Calculated properties

We ran GGA-PBEsol on Ti<sub>3</sub>NbAl<sub>8</sub> (space group Cm) (+2% uniaxial strain along [010]) and found that its mean atomic volume is 15.8 Å³/atom. We ran MS-PBEl on Sr6TaO8 (space group Fm-3m) (-2% biaxial strain in the (001) plane) and found that its mean atomic volume is 17.7 Å³/atom. We ran r2SCAN+D3(BJ) on ordered ZrS<sub>0.25</sub>Se<sub>1.5</sub>Te<sub>0.25</sub> (space group P3m1) and found that its mean atomic volume is 25.8 Å³/atom. We ran GGA-PBEsol on ordered YIn<sub>0.5</sub>Ga<sub>0.5</sub>CO (space group P3m1) and found that its mean atomic volume is 14.4 Å³/atom. We ran Stillinger-Weber (force field) on ordered HgSe<sub>0.8</sub>Te<sub>0.2</sub> (space group P3m1) (-0.5% uniaxial strain along [0001]) and found that its mean atomic volume is 29.1 Å³/atom. When CSe2 (space group P42/mnm) is calculated with HSE06+D3, the mean atomic volume is 35.7 Å³/atom. We ran HSE12 on Rb<sub>2</sub>LiAuH<sub>6</sub> (space group I4/mmm) and found that its mean atomic volume is 16.4 Å³/atom. We ran HSE on ordered Mg<sub>0.2</sub>Cd<sub>0.4</sub>Zn<sub>0.4</sub>O (space group Cm) and found that its mean atomic volume is 13.6 Å³/atom. We ran r²SCAN on Sc<sub>3</sub>FeO<sub>6</sub> (space group Cmc2<sub>1</sub>) (spins ferromagnetic) and found that its mean atomic volume is 11.2 Å³/atom. When In<sub>5</sub>AlP<sub>5</sub>Sb (space group Pmm2) (-1% uniaxial strain along [100]) is calculated with r²SCAN, the mean atomic volume is 26.0 Å³/atom. When Co<sub>2</sub>Ru<sub>2</sub>NiAg (space group Amm2) is calculated with GGA-PBEsol, the mean atomic volume is 12.4 Å³/atom. When unstrained SnTaO3 (Pm-3m) is measured, the volume is 11.68 Å³/atom (diffraction). We ran PET-OMat-S (machine-learned potential) on SnTaO<sub>3</sub> (space group C2) (-0.8% biaxial strain in the (100) plane) and found that its mean atomic volume is 17.2 Å³/atom. We ran HSE on AgGa<sub>2</sub>PSe<sub>2</sub> (space group I-4m2) (+0.5% biaxial strain in the (001) plane) and found that its mean atomic volume is 23.5 Å³/atom. We ran r²SCAN on Sr<sub>2</sub>Cu<sub>2</sub>MgO<sub>2</sub>Se<sub>2</sub> (space group I4/mmm) and found that its mean atomic volume is 16.8 Å³/atom. We ran PET-MAD-S 1.6 (machine-learned potential) on In3Ga5Sb5As3 (space group Pmm2) (+0.5% biaxial strain in the (100) plane) and found that its mean atomic volume is 28.9 Å³/atom. When Sr3Ge2O7 (space group I4/mmm) (-3% uniaxial strain along [110]) is calculated with GGA-PBEsol, the mean atomic volume is 11.9 Å³/atom. When ordered ZnS<sub>0.25</sub>Se<sub>0.5</sub>Te<sub>0.25</sub> (space group I-42m) is calculated with r²SCAN, the mean atomic volume is 23.2 Å³/atom. When Cu6InSn (space group P-6m2) is calculated with r²SCAN, the mean atomic volume is 14.0 Å³/atom. When Ir<sub>7</sub>Pt (space group Fmm2) (-1.5% uniaxial strain along [001]) is calculated with GGA-PBEsol, the mean atomic volume is 14.2 Å³/atom. When Zr<sub>6</sub>TiV<sub>3</sub>Ag<sub>2</sub> (space group I4mm) is calculated with r²SCAN (remark: doubtful), the mean atomic volume is 19.8 Å³/atom. When CoNi<sub>4</sub>Ag<sub>3</sub> (space group P4mm) is calculated with GGA-PBEsol, the mean atomic volume is 12.8 Å³/atom. When HfZr<sub>2</sub>Ni<sub>4</sub>Ge<sub>4</sub> (space group Immm) (+0.5% uniaxial strain along [100]) is calculated with r²SCAN, the mean atomic volume is 14.9 Å³/atom. We ran PET-MAD-S 1.6 (machine-learned potential) on Ge4SPoTe2 (space group Fmm2) and found that its mean atomic volume is 27.3 Å³/atom. When Hf<sub>2</sub>Zr<sub>2</sub>CN<sub>3</sub> (space group P3m1) (+1.5% biaxial strain in the (0001) plane) is calculated with MACE-MPA-0 (machine-learned potential), the mean atomic volume is 12.5 Å³/atom.